| crystal | space group | system | measured | method | calculated band gap Eg [eV] |
|---|---|---|---|---|---|
| tetragonal SrTiO3 | I4/mcm | +1.5% biaxial strain in the (110) plane, other dimensions held | unstrained SrTiO3 (perovskite, I4/mcm): band gap 3.22 eV (single crystal, 8 K, photoluminescence) | HSE | 3.26 |
| tetragonal CdMoO₆Te | P4̄2₁m | - | band gap 3.59 eV (tetragonal) | LDA | 3.05 |
| cubic C₁₂O₁₂Ru₄S₄ | I4̄3m | at 3 GPa | - | r2SCAN+rVV10 | 2.73 |
| tetragonal AlCu₂GaS₄ | I4̄ | +3% uniaxial strain along [110], other dimensions held | - | GLLB-SC | 2.73 |